According to PBE+U, ordered Na0.25Li0.75FeO2 (P-1) has a maximum atom-resolved spin moment of 4.270 μB.

According to GGA-PBE, YNi2CAs (Cmcm) has a maximum atom-resolved spin moment of 0.000 μB.

At the GGA-PBEsol level, barium iron tantalate (Ba2FeTaO6) (Fm-3m) shows a maximum atom-resolved spin moment of 3.984 μB.

At the HSEsol level, nickel chloride (NiCl2) (P-3m1) shows a maximum atom-resolved spin moment of 1.617 μB. Experimentally, NiCl2 (R-3m) has an ordered moment of 2.11 μB (for Ni).

At the HSE level, CoCd3O4 (Pm) shows a maximum atom-resolved spin moment of 2.439 μB.

According to GGA-PBE, Y3MnB7 (Cmcm) has a maximum atom-resolved spin moment of 0.290 μB.

At the PBE+D2 level, brannerite-type copper metavanadate (C2/m) (remark: not the ground state) shows a maximum atom-resolved spin moment of 0.000 μB. In the lab, CuV2O6 (triclinic, P-1) shows an ordered moment of 0.72 μB (for Cu, 0 K, powder neutron diffraction with NMR extrapolation).

According to LDA+U, MnCl2 (C2/m) (-3% biaxial strain in the (001) plane) has a maximum atom-resolved spin moment of 4.568 μB.

According to PBE+U, YZn3CoO6 (R3m) has a maximum atom-resolved spin moment of 1.980 μB.

According to GGA-PBE, LaCr4Fe5Ge4 (I4/mcm) has a maximum atom-resolved spin moment of 1.870 μB.

At the GGA-PBE level, Ta9Re4Co (P63/mmc) shows a maximum atom-resolved spin moment of 0.000 μB.

At the GGA-PBE level, AgFeHf2O6 (R3) shows a maximum atom-resolved spin moment of 3.787 μB.